First-principles data

* rhombohedral AlGa2InSb4 (space group R3m): PBEsol mean atomic volume 30 Å³/atom
* tetragonal AsBaMnP (space group I4/mmm), -1.6% (110) biaxial strain: PBEsol mean atomic volume 22 Å³/atom
* InTe (space group P63/mmc): LDA mean atomic volume 34 Å³/atom [measured: InTe (Fm-3m): volume 29.22 Å³/atom (diffraction)]
* orthorhombic NbSi4Ti (space group F222): PET-OMat-S (machine-learned potential) mean atomic volume 15 Å³/atom